{"formula": "wurtzite MgS", "measured": "MgS (Fm-3m): volume 17.61 Å³/atom (diffraction)", "xc": "DFT-PBEsol", "cell volume per atom [Å^3/atom]": 22.5}
{"formula": "Pt₆AgAu₅", "sg": "I4mm", "xc": "PET-OMat-S (machine-learned potential)", "cell volume per atom [Å^3/atom]": 16.7}
{"formula": "ScSnSe₂I", "sg": "I4̄m2", "xc": "PET-OMat-S (machine-learned potential)", "cell volume per atom [Å^3/atom]": 34.1}
{"formula": "SnPbSi₂S₆", "sg": "R3", "xc": "PET-OMAD-S (machine-learned potential)", "cell volume per atom [Å^3/atom]": 26.4}
{"formula": "bcc W", "measured": "volume 15.85 Å³/atom (diffraction)", "xc": "rev-vdW-DF2", "cell volume per atom [Å^3/atom]": 15.8}
{"formula": "AgCuAs2S2", "sg": "Pmn21", "xc": "DFT-PBE", "cell volume per atom [Å^3/atom]": 22.0}
{"formula": "hexagonal Na₃Sb", "measured": "volume 29.48 Å³/atom (diffraction)", "xc": "DFT (LDA)", "cell volume per atom [Å^3/atom]": 27.7}
{"formula": "TiNbAl₆", "sg": "Cmmm", "xc": "PET-OMAD-S (machine-learned potential)", "cell volume per atom [Å^3/atom]": 15.6}
{"formula": "Pt₆Si₂Ge", "sg": "P6̄", "xc": "PET-OMAD-S (machine-learned potential)", "cell volume per atom [Å^3/atom]": 14.6}
{"formula": "rock-salt CdO", "measured": "volume 12.95 Å³/atom (diffraction)", "xc": "rSCAN", "cell volume per atom [Å^3/atom]": 13.1}
{"formula": "Hf₂ZrSnO₈", "sg": "Pmmm", "xc": "DFT-PBEsol", "cell volume per atom [Å^3/atom]": 12.4}
{"formula": "Au₃NbSe₂S₂", "sg": "Cmm2", "xc": "PET-OMAD-S (machine-learned potential)", "cell volume per atom [Å^3/atom]": 26.3}
{"formula": "Na", "sg": "Im3̄m", "measured": "volume 37.71 Å³/atom (5 K, diffraction)", "xc": "DFT (LDA)", "cell volume per atom [Å^3/atom]": 33.4}
{"formula": "Hf2TiMoSi8", "sg": "P2", "xc": "AM05", "cell volume per atom [Å^3/atom]": 14.5}
{"formula": "Sn₂PbS₃", "sg": "P3̄m1", "xc": "DFT-PBE", "cell volume per atom [Å^3/atom]": 25.6}
{"formula": "BeZn₂S₂Se", "sg": "Imm2", "xc": "MACE-MPA-0 (machine-learned potential)", "cell volume per atom [Å^3/atom]": 19.2}